At the r2SCAN level, lithium scandium oxide in I41/amd shows a formation energy of -3.25 eV per atom.
According to r2SCAN+rVV10, harmonic, elpasolite Cl6Cs2LiLu has a highest phonon by r2SCAN with dispersion forces of 298 cm⁻¹, a frequency of the most imaginary phonon by r2SCAN with dispersion forces (negative, or 0 if there is none) of 0 cm⁻¹, a frequency of the lowest optical phonon at the zone's centre by r2SCAN with dispersion forces (negative if imaginary) of 57 cm⁻¹ and a frequency of the octahedra's tilt by r2SCAN with dispersion forces (negative if imaginary) of 59.7 cm⁻¹.
According to r2SCAN, KLiS in P4/nmm has a net magnetic moment of 0.00 μB per atom.
In the lab, K2SiF6 (cubic, Fm-3m) shows a highest zone-centre phonon of 722 cm⁻¹ (powder, infrared and INS). At the PBEsol level, K2SiF6 in P-3m1 (remark: without LO-TO splitting) shows a highest zone-center phonon frequency of 703 cm⁻¹.
According to PBEsol, CNTh2 in R-3m has a resistivity at 300 K of 28.2 μΩ cm.
According to r2SCAN, H2W in Fm-3m has a density of 14.56 g/cm³, an energy above competing phases of 346 meV/atom, a cohesive energy of 3.87 eV/atom and a states at Fermi level of 0.30 per eV per atom.
At the r2SCAN level, LiGaGe-type lithium zinc antimonide shows a formation energy of -0.45 eV per atom.
At the HSE06 level, scandium oxyiodide in C2/m shows a computed band gap of 3.09 eV.